First-principles data

Formula; Space group; System; Theory; Remark; Result; lab value
tetragonal NiBe2Ge (nickel beryllium germanide); I4/mmm; -; r²SCAN; -; "density 5.83 g/cm³; cohesive energy 3.91 eV/atom; states at Fermi level 0.23 per eV per atom"; -
orthorhombic Ca2MnO3 (calcium manganese oxide); Fddd; -; HSE06; -; "largest atomic moment 4.34 μB; magnetisation 0.00 T; lead of parallel spins over the best other order -10 meV per magnetic atom"; -
triclinic Sc4OsBrCl3; P-1; -; HSEsol; -; "calculated least direct gap 1.39 eV; calculated band gap with spin-orbit coupling 1.24 eV; density 4.69 g/cm³; energy above competing phases 5 meV/atom"; -
antiperovskite Mn3IrN; Pm-3m; -; r²SCAN; -; "density 10.15 g/cm³; energy above competing phases 2 meV/atom; cohesive energy 4.83 eV/atom; states at Fermi level 0.31 per eV per atom"; -
trigonal TiVCr2C4 (titanium vanadium chromium carbide); P-3m1; -; r²SCAN; -; "largest atomic moment 0.76 μB; magnetisation 0.00 T; size of the spin polarisation at Fermi level 0.0 %; lead of parallel spins over the best other order -10 meV per magnetic atom"; -
hexagonal CsBeNbO4 (cesium beryllium niobium oxide); P63; -; HSE06; -; calculated least direct gap 6.16 eV; -
rhombohedral Ca3LaSb3 (calcium lanthanum antimonide); R3c; -; r2SCAN+rVV10; -; energy of formation -1.3 eV/atom; -
Cs3RbSn4; R3m; -; r²SCAN; -; volume 51 Å³/atom; -
rhombohedral TlMgVO4 (thallium magnesium vanadium oxide); R3; species: H2O; r²SCAN; -; "energy given off on taking up H2O 1.00 eV per molecule; mass that the first step takes up as H2O 1.8 %"; -
orthorhombic lithium cobalt phosphate; Cmcm; -; r2SCAN+U; -; energy of formation -2.3 eV/atom; -
hexagonal SrCeGa4 intermetallic; P6/mmm; -; r²SCAN; -; volume 24 Å³/atom; -
trigonal NaMgMoF6 (sodium magnesium molybdenum fluoride); P-31c; -; r2SCAN+U; the magnetic order is undecided; "largest atomic moment 1.76 μB; magnetisation 0.32 T; lead of parallel spins over the best other order 0.0 meV per magnetic atom"; -
rhombohedral ScCr2NbS6 (scandium chromium niobium sulfide); R-3; -; r2SCAN+rVV10; -; "density 3.75 g/cm³; cohesive energy 5.03 eV/atom"; -
Ni2Si; Pnma; -; PBE; -; net moment 0.0 μB/atom; -
orthorhombic Sc2Pd2In intermetallic; Immm; -; r²SCAN; -; energy of formation -0.8 eV/atom; -
tetragonal Pb3Pa2O8 (lead protactinium oxide); I4/mmm; -; HSE06; -; calculated least direct gap 3.13 eV; -
cubic Cs3NaS (cesium sodium sulfide); Pm-3m; -; PBE; -; energy of formation -0.6 eV/atom; -
cubic LiBeAs (lithium beryllium arsenide); F-43m; -; r²SCAN; -; volume 14 Å³/atom; LiBeAs (P4/nmm): volume = 14.57 Å³/atom (diffraction)
orthorhombic LiFe2F5 (lithium iron fluoride); Cmcm; -; r2SCAN+U; -; calculated least direct gap 2.92 eV; -
monoclinic zinc disulfate; P21; gap: HSE06, wavelength: 589, thickness: 500; r2SCAN with independent particles and HSE06's gap, at 589 nm; -; "refractive index at 589 nm, if that lies below the direct gap 1.61; birefringence at 589 nm, if that lies below the direct gap 0.012"; -
tetragonal V2CoB2H; P4/mbm; -; r²SCAN; -; net moment 0.3 μB/atom; -
CsLiSO4; P21/c; -; r2SCAN0; -; calculated band gap 8.4 eV; -
monoclinic Si3O5(OH)2; C2; -; r2SCAN+rVV10; -; volume 12 Å³/atom; -
CuOsO3; R-3; -; r²SCAN; -; "density 9.17 g/cm³; cohesive energy 4.93 eV/atom"; -
hexagonal Sc6TiIn intermetallic; P-6m2; -; PBE; -; net moment 0.2 μB/atom; -
orthorhombic WCoSi (tungsten cobalt silicide); Cmcm; -; r2SCAN+rVV10; -; net moment 0.0 μB/atom; -
trigonal gadolinium titanium tantalate; P312; -; r²SCAN; -; "largest atomic moment 6.88 μB; magnetisation 0.71 T; lead of parallel spins over the best other order 0.0 meV per magnetic atom"; -
trigonal Rb2CrAgH6 (rubidium chromium silver hydride); P-3m1; -; r²SCAN; -; volume 16 Å³/atom; -
orthorhombic potassium metavanadate; Pbcm; -; PBE; -; net moment 0.0 μB/atom; -
2H-silicon carbide; P63mc; -; r²SCAN; -; bulk modulus 228 GPa; SiC (phase not stated): bulk modulus = 213 GPa (ceramic of density 3.12 g/cm3)
AgMnF4; P-1; -; r2SCAN+rVV10; -; "density 5.34 g/cm³; cohesive energy 3.99 eV/atom"; -
rhombohedral Y2NbReN6 (yttrium niobium rhenium nitride); R3; -; r²SCAN; -; net moment 0.0 μB/atom; -